Simulation summary

1. hexagonal Bi₂Ge₂Te₅ in P3̄m1, No. 164: r²SCAN+rVV10 average volume per atom 31.1 Å^3/atom
2. Ca₂IrLaSr in C2/m, No. 12: DFT-r2SCAN average volume per atom 36.7 Å^3/atom
3. Cs₄Pt₃S₅ in R3̄c, No. 167: DFT-r2SCAN average volume per atom 30.8 Å^3/atom
4. alpha-VIr in Cmmm: DFT-r2SCAN average volume per atom 13.6 Å^3/atom [experiment: volume 13.67 Å³/atom (diffraction)]
5. ordered Sn₀.₅Ge₀.₅Te in Pmc2₁, No. 26: DFT-r2SCAN average volume per atom 31.7 Å^3/atom
6. Ba₇Hf₄Hg₂O₂₁Zn₄ in I4̄m2, No. 119: DFT-r2SCAN average volume per atom 15.6 Å^3/atom
7. Al₇Te₁₀ in R32, No. 155: r²SCAN+rVV10 average volume per atom 32.1 Å^3/atom
8. CsAlO2 in Fd-3m: r²SCAN0 average volume per atom 16.5 Å^3/atom [experiment: volume 16.60 Å³/atom (diffraction)]
9. MgSe2 in Pnnm: r²SCAN+rVV10 average volume per atom 22.9 Å^3/atom
10. LiCr(SeO3)2 in P3: r²SCAN+U average volume per atom 13.0 Å^3/atom
11. Bi₂NbRb₇Sb₂ in Pmn2₁, No. 31: r²SCAN+rVV10 average volume per atom 42.5 Å^3/atom
12. B₆Be₄O₁₂S in P6₃mc, No. 186: DFT-r2SCAN average volume per atom 9.0 Å^3/atom
13. half-Heusler CuMgSn: DFT-r2SCAN average volume per atom 19.6 Å^3/atom [experiment: volume 20.09 Å³/atom (diffraction)]
14. Cu2HgSiSe2S2 in C2: DFT-r2SCAN average volume per atom 20.8 Å^3/atom
15. Ag₄MgNiSr₆ in Amm2, No. 38: DFT-r2SCAN average volume per atom 31.8 Å^3/atom
16. CuGaInPSe₂ in Imm2, No. 44: r²SCAN+rVV10 average volume per atom 22.8 Å^3/atom
17. B₂CaGaHO₆ in Pna2₁, No. 33: DFT-r2SCAN average volume per atom 10.7 Å^3/atom
18. Mg6ZrS8 in P-3m1: DFT-HSE06 average volume per atom 18.8 Å^3/atom
19. Er₂GaHg₃ in P3m1, No. 156: DFT-r2SCAN average volume per atom 22.8 Å^3/atom
20. MgZn2Al3Sb3Te3 in Pmn21: DFT-r2SCAN average volume per atom 29.9 Å^3/atom
21. Y3Au3Sb4 in I-43d: DFT-r2SCAN average volume per atom 24.3 Å^3/atom [experiment: volume 23.66 Å³/atom (diffraction)]
22. LiMg2Cu3 in P63/mmc: DFT-r2SCAN average volume per atom 14.4 Å^3/atom
23. Cd₄Cs₂HgSe₈Sn in C2/c, No. 15: r²SCAN+rVV10 average volume per atom 32.1 Å^3/atom
24. TaTe in Pnma: DFT-r2SCAN average volume per atom 22.1 Å^3/atom